tetragonal KMn4SbSe3 [No. 107]; r2SCAN+rVV10; largest atomic moment 4.07 μB; magnetisation 0.00 T; size of the spin polarisation at Fermi level 0.0 %; lead of parallel spins over the best other order -317 meV per magnetic atom
InCrO3 [R3c]; r2SCAN+U+rVV10 (remark: the magnetic order is undecided); largest atomic moment 2.45 μB; magnetisation 0.64 T; lead of parallel spins over the best other order 0.0 meV per magnetic atom [experimental value: InCrO3 (Pnma): ordered moment = 2.5 μB (for Cr, 1.5 K, neutron powder diffraction)]
rhombohedral CrO(OH) [No. 160]; r2SCAN+rVV10; largest atomic moment 2.38 μB; magnetisation 0.00 T; lead of parallel spins over the best other order -15 meV per magnetic atom
cubic Ba2LuIrO6 [No. 225]; DFT (r2SCAN); largest atomic moment 0.84 μB; magnetisation 0.16 T; size of the spin polarisation at Fermi level 100 %; lead of parallel spins over the best other order 48 meV per magnetic atom
rhombohedral Ru3RhGe4 [No. 146]; DFT (r2SCAN); largest atomic moment 0.27 μB; magnetisation 0.10 T; size of the spin polarisation at Fermi level 81 %; lead of parallel spins over the best other order 7 meV per magnetic atom
orthorhombic AgFeSe2 [No. 26]; r2SCAN+rVV10; largest atomic moment 3.42 μB; magnetisation 0.00 T; lead of parallel spins over the best other order -448 meV per magnetic atom
orthorhombic LiCaFeAs2 [No. 36]; DFT (r2SCAN); largest atomic moment 3.18 μB; magnetisation 0.00 T; lead of parallel spins over the best other order -432.7 meV per magnetic atom
hexagonal CaY2Co2 [No. 187]; DFT (r2SCAN); largest atomic moment 1.58 μB; magnetisation 0.00 T; size of the spin polarisation at Fermi level 0.0 %; lead of parallel spins over the best other order -24.9 meV per magnetic atom
Ni3Cu [Pm-3m]; DFT (r2SCAN); largest atomic moment 0.62 μB; magnetisation 0.47 T; size of the spin polarisation at Fermi level 62 %; lead of parallel spins over the best other order 52 meV per magnetic atom
antiperovskite Fe3SnN; DFT (r2SCAN); largest atomic moment 2.14 μB; magnetisation 1.27 T; size of the spin polarisation at Fermi level 36 %; lead of parallel spins over the best other order 11.3 meV per magnetic atom
hexagonal LaRu3Ge2 [No. 191]; DFT (r2SCAN); largest atomic moment 0.33 μB; magnetisation 0.00 T; size of the spin polarisation at Fermi level 0.0 %; lead of parallel spins over the best other order -1 meV per magnetic atom
Cu2MnAl Heusler alloy [Fm-3m]; DFT (r2SCAN); largest atomic moment 3.73 μB; magnetisation 0.86 T; size of the spin polarisation at Fermi level 9 %; lead of parallel spins over the best other order 96 meV per magnetic atom [experimental value: ordered moment = 3.7 μB (for Mn, 77 K, neutron diffraction), saturation magnetisation = 0.912 T (0 K)]
double perovskite Tl2NiMnO6; r2SCAN+U; largest atomic moment 2.77 μB; magnetisation 0.53 T; lead of parallel spins over the best other order 14 meV per magnetic atom
ScTiH3 [P4/nmm]; DFT (r2SCAN) (remark: the magnetic order is undecided); largest atomic moment 0.20 μB; magnetisation 0.00 T; size of the spin polarisation at Fermi level 0.0 %; lead of parallel spins over the best other order -1 meV per magnetic atom
CaCu5-type LaNi5; DFT (r2SCAN); largest atomic moment 0.49 μB; magnetisation 0.25 T; size of the spin polarisation at Fermi level 56 %; lead of parallel spins over the best other order 26 meV per magnetic atom
Li5Ba2Cu4 [R3m]; DFT (r2SCAN); largest atomic moment 0.13 μB; magnetisation 0.04 T; size of the spin polarisation at Fermi level 7 %; lead of parallel spins over the best other order 140 meV per magnetic atom